Relaxed structures from a DFT study of Sb on Te's site in ZnTe (F-43m)

They can include metastable forms, forms that only their symmetry keeps from distorting, and reference structures, such as a clean host or a free molecule. Many lattices were held, and may come from another functional.

A supercell with the defect (1 Sb, 31 Te and 32 Zn atoms, charge -1), relaxed in r2SCAN:
64
Lattice="0 12.228 0 -12.228 0 0 0 0 12.228" pbc="T T T"
Zn -3.046 3.055 0
Zn -6.117 6.111 0.01
Zn -0.002 6.095 0.002
Zn -9.173 9.182 0.002
Zn -3.059 9.169 0.008
Zn -6.13 12.226 0.002
Zn -12.174 0.052 0.057
Zn -9.229 2.998 0.057
Sb -10.699 1.53 1.526
Te -4.585 1.531 1.526
Te -7.638 4.591 1.515
Te -1.532 4.59 1.538
Te -10.698 7.643 1.527
Te -4.584 7.644 1.527
Te -7.638 10.697 1.538
Te -1.531 10.697 1.515
Zn -9.232 0.051 3.003
Zn -12.179 2.996 3.004
Zn -6.132 3.057 3.059
Zn -9.174 6.095 3.061
Zn -3.058 6.112 3.052
Zn -6.117 9.17 3.052
Zn -0.003 9.182 3.058
Zn -3.047 12.226 3.058
Te -7.638 1.518 4.585
Te -1.532 1.54 4.589
Te -10.711 4.589 4.587
Te -4.583 4.587 4.583
Te -7.641 7.644 4.583
Te -1.527 7.644 4.584
Te -10.687 10.695 4.588
Te -4.585 10.701 4.584
Zn -6.117 0.006 6.115
Zn -3.058 3.049 6.116
Zn -9.171 3.055 6.1
Zn -12.222 6.111 6.115
Zn -6.117 6.11 6.114
Zn -9.178 9.169 6.116
Zn -3.057 9.171 6.113
Zn 0 12.225 6.102
Te -10.697 1.53 7.64
Te -4.584 1.531 7.641
Te -7.641 4.587 7.64
Te -1.526 4.588 7.64
Te -10.697 7.644 7.64
Te -4.583 7.645 7.64
Te -7.64 10.702 7.64
Te -1.527 10.701 7.641
Zn -3.059 0.005 9.173
Zn -6.117 3.049 9.174
Zn -0.003 3.054 9.187
Zn -9.179 6.111 9.174
Zn -3.057 6.11 9.175
Zn -12.224 9.169 9.173
Zn -6.118 9.171 9.175
Zn -9.173 12.224 9.187
Te -7.637 1.541 10.693
Te -1.531 1.518 10.694
Te -10.686 4.59 10.693
Te -4.585 4.588 10.697
Te -7.64 7.644 10.697
Te -1.526 7.644 10.698
Te -10.709 10.696 10.693
Te -4.583 10.702 10.698

A supercell with the defect (1 Sb, 107 Te and 108 Zn atoms, charge -1), relaxed in r2SCAN:
216
Lattice="0 18.342 0 -18.342 0 0 0 0 18.342" pbc="T T T"
Zn -12.254 -0.001 0.001
Zn -6.109 0.003 0.002
Zn -9.178 3.053 0.006
Zn -12.23 6.112 0.012
Zn -6.113 6.112 -0.001
Zn -0.002 6.087 0
Zn -15.289 9.163 0.006
Zn -9.171 9.171 0.001
Zn -3.055 9.169 -0.001
Zn -18.339 12.234 0.002
Zn -12.23 12.229 -0.001
Zn -6.115 12.227 0.001
Zn -15.284 15.307 -0.002
Zn -9.173 15.287 -0.001
Zn -3.058 15.284 0.009
Zn -18.285 0.054 0.054
Zn -15.342 2.999 0.055
Sb -16.815 1.527 1.529
Te -10.71 1.529 1.529
Te -4.579 1.529 1.527
Te -13.754 4.589 1.515
Te -7.642 4.585 1.529
Te -1.537 4.59 1.54
Te -16.814 7.632 1.529
Te -10.694 7.648 1.529
Te -4.592 7.649 1.527
Te -13.757 10.7 1.529
Te -7.643 10.699 1.528
Te -1.527 10.7 1.528
Te -16.814 13.765 1.528
Te -10.693 13.75 1.528
Te -4.592 13.751 1.529
Te -13.752 16.807 1.542
Te -7.643 16.815 1.528
Te -1.534 16.809 1.513
Zn -15.345 0.053 3.002
Zn -18.292 2.999 2.999
Zn -3.057 6.115 3.048
Zn -12.227 15.285 3.048
Zn -9.178 0.005 3.054
Zn -3.036 -0.001 3.056
Zn -12.254 3.059 3.059
Zn -6.107 3.054 3.054
Zn -15.285 6.087 3.06
Zn -9.173 6.112 3.059
Zn -18.338 9.164 3.053
Zn -12.23 9.169 3.059
Zn -6.115 9.173 3.057
Zn -15.288 12.236 3.054
Zn -9.17 12.226 3.057
Zn -3.055 12.229 3.058
Zn -6.113 15.287 3.058
Zn -0.003 15.309 3.056
Te -13.752 1.513 4.589
Te -7.642 1.53 4.584
Te -1.536 1.541 4.59
Te -16.829 4.588 4.59
Te -10.701 4.585 4.584
Te -4.584 4.587 4.587
Te -13.758 7.641 4.584
Te -7.642 7.643 4.587
Te -1.53 7.643 4.586
Te -16.813 10.7 4.584
Te -10.699 10.7 4.587
Te -4.586 10.7 4.586
Te -13.754 13.757 4.587
Te -7.642 13.756 4.586
Te -1.527 13.758 4.583
Te -16.801 16.806 4.59
Te -10.699 16.813 4.586
Te -4.584 16.815 4.583
Zn -12.228 0.01 6.114
Zn -6.112 -0.001 6.112
Zn 0 -0.001 6.088
Zn -3.056 3.047 6.115
Zn -15.283 3.057 6.088
Zn -9.172 3.059 6.112
Zn -18.333 6.113 6.113
Zn -12.23 6.112 6.113
Zn -6.111 6.111 6.112
Zn -15.283 9.169 6.112
Zn -9.171 9.171 6.114
Zn -3.054 9.17 6.112
Zn -12.23 12.23 6.112
Zn -6.113 12.229 6.113
Zn 0 12.23 6.112
Zn -15.293 15.285 6.115
Zn -9.172 15.288 6.112
Zn -3.054 15.287 6.112
Te -16.813 1.528 7.632
Te -10.693 1.53 7.648
Te -4.592 1.528 7.648
Te -13.758 4.584 7.641
Te -7.642 4.587 7.643
Te -1.529 4.587 7.642
Te -16.812 7.648 7.648
Te -10.699 7.643 7.643
Te -4.585 7.643 7.642
Te -13.755 10.7 7.643
Te -7.642 10.7 7.643
Te -1.529 10.7 7.642
Te -16.813 13.75 7.648
Te -10.699 13.757 7.642
Te -4.585 13.757 7.642
Te -13.755 16.813 7.643
Te -7.642 16.813 7.643
Te -1.526 16.816 7.64
Zn -15.288 0.005 9.165
Zn -9.17 0 9.172
Zn -3.055 -0.001 9.169
Zn -18.337 3.053 9.164
Zn -12.23 3.059 9.17
Zn -6.115 3.057 9.173
Zn -15.284 6.112 9.17
Zn -9.171 6.114 9.171
Zn -3.054 6.112 9.169
Zn -12.228 9.17 9.171
Zn -6.113 9.171 9.171
Zn 0 9.172 9.172
Zn -15.285 12.226 9.173
Zn -9.171 12.229 9.171
Zn -3.056 12.229 9.17
Zn -12.23 15.288 9.17
Zn -6.113 15.286 9.17
Zn -0.001 15.287 9.169
Te -13.757 1.529 10.7
Te -7.643 1.529 10.699
Te -1.527 1.529 10.698
Te -16.813 4.584 10.7
Te -10.699 4.587 10.7
Te -4.586 4.587 10.699
Te -13.755 7.642 10.7
Te -7.642 7.644 10.7
Te -1.529 7.643 10.699
Te -16.813 10.699 10.699
Te -10.698 10.7 10.7
Te -4.585 10.7 10.699
Te -13.755 13.756 10.699
Te -7.642 13.757 10.699
Te -1.529 13.756 10.699
Te -16.813 16.815 10.699
Te -10.698 16.813 10.699
Te -4.586 16.813 10.699
Zn -18.339 0.002 12.234
Zn -12.23 -0.001 12.23
Zn -6.115 0.001 12.227
Zn -15.289 3.052 12.237
Zn -9.17 3.057 12.227
Zn -3.055 3.058 12.229
Zn -12.231 6.11 12.232
Zn -6.113 6.114 12.229
Zn -0.001 6.112 12.23
Zn -15.285 9.172 12.227
Zn -9.172 9.17 12.23
Zn -3.056 9.17 12.229
Zn -12.228 12.229 12.229
Zn -6.113 12.228 12.229
Zn 0.001 12.226 12.227
Zn -15.284 15.287 12.229
Zn -9.171 15.286 12.229
Zn -3.056 15.286 12.229
Te -4.592 1.53 13.749
Te -16.812 13.75 13.749
Te -16.814 1.527 13.765
Te -10.694 1.528 13.75
Te -13.756 4.586 13.758
Te -7.643 4.587 13.756
Te -1.527 4.584 13.757
Te -16.814 7.648 13.751
Te -10.7 7.642 13.757
Te -4.585 7.643 13.756
Te -13.755 10.699 13.756
Te -7.642 10.7 13.756
Te -1.529 10.7 13.756
Te -10.698 13.757 13.756
Te -4.586 13.756 13.756
Te -13.757 16.814 13.757
Te -7.642 16.813 13.756
Te -1.531 16.812 13.755
Zn -9.173 -0.001 15.288
Zn -3.058 0.009 15.284
Zn -12.229 3.046 15.287
Zn -6.113 3.058 15.287
Zn -0.003 3.055 15.309
Zn -15.295 6.113 15.288
Zn -9.173 6.111 15.289
Zn -3.054 6.113 15.287
Zn -12.231 9.168 15.289
Zn -6.113 9.17 15.286
Zn -0.001 9.169 15.287
Zn -15.284 12.229 15.287
Zn -9.171 12.229 15.286
Zn -3.056 12.229 15.287
Zn -18.335 15.283 15.283
Zn -12.229 15.287 15.288
Zn -6.113 15.287 15.287
Zn -15.285 18.337 15.309
Te -13.753 1.54 16.808
Te -7.643 1.529 16.814
Te -1.535 1.514 16.808
Te -16.802 4.589 16.808
Te -10.7 4.586 16.813
Te -4.585 4.586 16.813
Te -13.756 7.642 16.814
Te -7.643 7.643 16.812
Te -1.527 7.641 16.815
Te -16.813 10.699 16.815
Te -10.699 10.699 16.812
Te -4.586 10.7 16.812
Te -13.757 13.757 16.814
Te -7.642 13.756 16.813
Te -1.531 13.756 16.811
Te -16.828 16.805 16.807
Te -10.701 16.816 16.816
Te -4.586 16.812 16.811
Zn -3.036 3.058 18.338

A supercell with the defect (1 Sb, 31 Te and 32 Zn atoms, charge -1), relaxed in HSE06 with r2SCAN's correction to the forces for the k-mesh:
64
Lattice="0 12.2754 0 -12.2754 0 0 0 0 12.2754" pbc="T T T"
Zn -3.055 3.066 0.001
Zn -6.14 6.136 0.008
Zn -0.002 6.122 0
Zn -9.21 9.22 0.002
Zn -3.069 9.206 0.01
Zn -6.153 12.274 0
Zn -12.218 0.057 0.06
Zn -9.265 3.01 0.059
Sb -10.738 1.537 1.533
Te -4.601 1.535 1.533
Te -7.666 4.609 1.521
Te -1.536 4.608 1.543
Te -10.741 7.674 1.533
Te -4.602 7.674 1.533
Te -7.667 10.739 1.543
Te -1.537 10.739 1.522
Zn -9.265 0.055 3.012
Zn -12.219 3.009 3.013
Zn -6.153 3.067 3.069
Zn -9.208 6.121 3.07
Zn -3.07 6.133 3.062
Zn -6.142 9.205 3.063
Zn -0.004 9.219 3.072
Zn -3.056 12.271 3.072
Te -7.666 1.525 4.605
Te -1.537 1.546 4.606
Te -10.751 4.608 4.605
Te -4.601 4.604 4.601
Te -7.671 7.674 4.602
Te -1.534 7.672 4.602
Te -10.729 10.738 4.605
Te -4.604 10.741 4.602
Zn -6.141 0.006 6.138
Zn -9.209 3.065 6.123
Zn -3.069 3.059 6.138
Zn -12.27 6.134 6.138
Zn -6.143 6.132 6.136
Zn -9.217 9.206 6.138
Zn -3.07 9.205 6.138
Zn -0.004 12.271 6.125
Te -10.741 1.535 7.67
Te -4.602 1.535 7.67
Te -7.672 4.604 7.67
Te -1.533 4.604 7.67
Te -10.741 7.673 7.67
Te -4.604 7.671 7.671
Te -7.671 10.742 7.67
Te -1.535 10.741 7.672
Zn -3.07 0.006 9.21
Zn -6.141 3.06 9.208
Zn -0.002 3.068 9.222
Zn -9.216 6.135 9.208
Zn -3.069 6.132 9.211
Zn -12.27 9.206 9.21
Zn -6.143 9.206 9.211
Zn -9.208 12.274 9.222
Te -7.666 1.547 10.735
Te -1.536 1.524 10.735
Te -10.729 4.609 10.735
Te -4.602 4.604 10.74
Te -7.672 7.673 10.74
Te -1.534 7.674 10.739
Te -10.751 10.739 10.735
Te -4.602 10.741 10.739

A supercell with the defect (1 Sb, 31 Te and 32 Zn atoms, charge -1), relaxed in PBEsol with r2SCAN's correction to the forces for the k-mesh:
64
Lattice="0 12.1413 0 -12.1413 0 0 0 0 12.1413" pbc="T T T"
Zn -12.091 0.05 0.05
Zn -3.023 3.032 0.003
Zn -6.073 6.069 0.008
Zn -0.002 6.055 0.001
Zn -9.11 9.118 0.003
Zn -3.037 9.105 0.01
Zn -6.086 12.139 0.001
Zn -9.158 2.983 0.053
Sb -10.621 1.519 1.516
Te -4.551 1.518 1.516
Te -7.584 4.557 1.503
Te -1.519 4.557 1.528
Te -10.623 7.589 1.517
Te -4.552 7.59 1.515
Te -7.584 10.622 1.528
Te -1.516 10.624 1.502
Zn -9.156 0.049 2.985
Zn -12.091 2.984 2.986
Zn -6.086 3.033 3.037
Zn -9.107 6.054 3.037
Zn -3.038 6.067 3.03
Zn -6.074 9.103 3.03
Zn -0.003 9.119 3.038
Zn -3.022 12.138 3.038
Te -1.517 7.59 4.55
Te -4.551 10.625 4.55
Te -7.583 1.506 4.554
Te -1.517 1.532 4.553
Te -10.635 4.557 4.554
Te -4.551 4.554 4.551
Te -7.588 7.59 4.551
Te -10.609 10.624 4.552
Zn -6.072 0.003 6.072
Zn -9.109 3.032 6.058
Zn -3.037 3.025 6.072
Zn -12.139 6.069 6.072
Zn -6.076 6.066 6.07
Zn -9.117 9.104 6.072
Zn -3.037 9.105 6.071
Zn -0.003 12.138 6.058
Te -10.623 1.518 7.587
Te -4.552 1.519 7.586
Te -7.588 4.553 7.586
Te -1.516 4.554 7.586
Te -10.623 7.59 7.586
Te -4.553 7.589 7.588
Te -7.587 10.625 7.586
Te -1.516 10.625 7.587
Zn -3.038 0.005 9.108
Zn -6.074 3.026 9.107
Zn -0.002 3.034 9.121
Zn -9.116 6.068 9.108
Zn -3.036 6.064 9.112
Zn -12.137 9.103 9.108
Zn -6.077 9.105 9.111
Zn -9.107 12.139 9.121
Te -7.584 1.531 10.62
Te -1.519 1.507 10.618
Te -10.61 4.556 10.62
Te -4.553 4.552 10.623
Te -7.589 7.589 10.623
Te -1.516 7.59 10.622
Te -10.635 10.622 10.619
Te -4.551 10.625 10.622
